Calculated properties

triclinic F5Ga2H2N (P1) by r²SCAN+rVV10 => volume 9.6 Å³/atom
tetragonal Ag2BaC4K2N4 (I-4m2) by r²SCAN => formation energy 0.00 eV/atom
tetragonal Ac2Fe2O3Se2 (I4/mmm) by HSE => computed least direct gap 2.89 eV
orthorhombic CrLiO4P (Fdd2) by r²SCAN+U+rVV10 => formation energy -2.39 eV/atom
monoclinic Cl6MoV2 (C2/c) by r²SCAN+U+rVV10 => largest atomic moment 2.81 μB, magnetisation 0.00 T, lead of parallel spins over the best other order -60 meV per magnetic atom
hexagonal B4GdIr6La (P6/mmm) by r²SCAN => formation energy -0.71 eV/atom
monoclinic Pb3(PO4)2 (lead phosphate) (Cm) by r²SCAN+rVV10 => formation energy -2.10 eV/atom [lab value: Pb3(PO4)2 (C2/c): formation enthalpy = -620.3 kcal/mol (single crystal, 298 K)]
orthorhombic As2Cs2Sb (Fmmm) by r²SCAN => formation energy -0.56 eV/atom
CsSrTaO4 (P4/nmm) by r²SCAN => magnetic moment 0.00 μB/atom
BaSbSe2F (P-1) by HSE => computed band gap 1.88 eV
AcSbO (P4/nmm), no spin by r²SCAN => volume 23.8 Å³/atom
tetragonal Cu2K2Se4Ti (P4_2/mcm) by GGA-PBE => density 4.15 g/cm³, cohesive energy 3.69 eV/atom
orthorhombic GeNi2PSr2 (Pnma) by the learned potential PET-OMATPES, at its own relaxed structure and not DFT's => volume in a learned potential, at its own relaxed structure 21.05 Å³ per atom, formation energy in a learned potential, at its own relaxed structures -0.702 eV per atom, energy above rivals in a learned potential, at its own relaxed structures 61 meV per atom
rhombohedral CdLa2O6Sn (R3) by r²SCAN => volume 14.4 Å³/atom
K2Hg3Te4 (Ibam) by HSE => computed band gap 1.88 eV
monoclinic Cs2Hg2InPb (C2/m) by r²SCAN => formation energy -0.19 eV/atom
AlCZr2 MAX phase (P6_3/mmc) by r²SCAN => volume 17.4 Å³/atom
double perovskite Cs2AgInBr6 (Fm-3m) by HSE => computed band gap 1.18 eV [lab value: optical gap = 2.36 eV (powder, diffuse reflectance)]
orthorhombic MoSi2 (molybdenum disilicide) (C222) by GGA-PBE => formation energy -0.47 eV/atom [lab value: MoSi2 (tetragonal, I4/mmm): formation enthalpy = -131.8 kJ/mol (298 K)]
PbBeO2 (Pca21) by r²SCAN+rVV10 => volume 14.8 Å³/atom
hexagonal Al3NiSc2 (P6_3/mmc) by r²SCAN (remark: the magnetic order is undecided) => largest atomic moment 0.26 μB, magnetisation 0.11 T, size of the spin polarisation at Fermi level 34 %, lead of parallel spins over the best other order 0.0 meV per magnetic atom
monoclinic Cs2F6KY (P2_1/c) by r²SCAN => volume 21.0 Å³/atom [lab value: Cs2F6KY (Fm-3m): volume = 21.06 Å³/atom (diffraction)]
Cs3Pt3In (C2/m) by GGA-PBE => magnetic moment 0.00 μB/atom
Chevrel-phase CuMo6Se8 by r²SCAN => computed band gap 0.00 eV
Ni3BeGa2 (P4/mmm) by r²SCAN => magnetic moment 0.00 μB/atom
hexagonal GePtTh (P6_3mc) by GGA-PBE => density 12.59 g/cm³, energy above competing phases -132 meV/atom, cohesive energy 6.29 eV/atom, states at Fermi level 0.23 per eV per atom
tetragonal Co2Ga5V (P4_2/m) by r²SCAN => largest atomic moment 2.09 μB, magnetisation 0.00 T, size of the spin polarisation at Fermi level 0.0 %, lead of parallel spins over the best other order -48.5 meV per magnetic atom
orthorhombic AlCd2CsTe4 (C222_1) by r²SCAN => computed band gap 1.30 eV
K2TiF6 (Fm-3m) by r²SCAN => magnetic moment 0.00 μB/atom
monoclinic Br6CrRu (P2/m) by r²SCAN+U+rVV10 => density 4.94 g/cm³, energy above competing phases 5 meV/atom
hexagonal NaSbSn (P6_3mc) by r²SCAN => volume 31.9 Å³/atom
rhombohedral YBO3 (yttrium borate) (R-3c) by r²SCAN => density 4.13 g/cm³, energy above competing phases 32 meV/atom, cohesive energy 7.11 eV/atom